Benchmark for A15 Zr3Hg

Volume. Calculations give 20.39 Å³/atom with DFT (LDA), 21.32 Å³/atom with MACE-MPA-0 (machine-learned potential), 21.91 Å³/atom with DFT-PBE, 21.51 Å³/atom with r2SCAN+rVV10, 21 Å³/atom with DFT-PBEsol, 21.77 Å³/atom with DFT-r2SCAN, 21.44 Å³/atom with SCAN, 22.12 Å³/atom with SevenNet-0 (machine-learned potential) and 20.97 Å³/atom with PET-OMAD-S (machine-learned potential). Measurements give 21.48 Å³/atom (diffraction).

Lattice constant a. Calculations give 5.518 Å with DFT-PBEsol. In the lab it is 5.56 Å (diffraction), 5.558 Å (cubic, X-ray diffraction) and 5.559 Å (A15).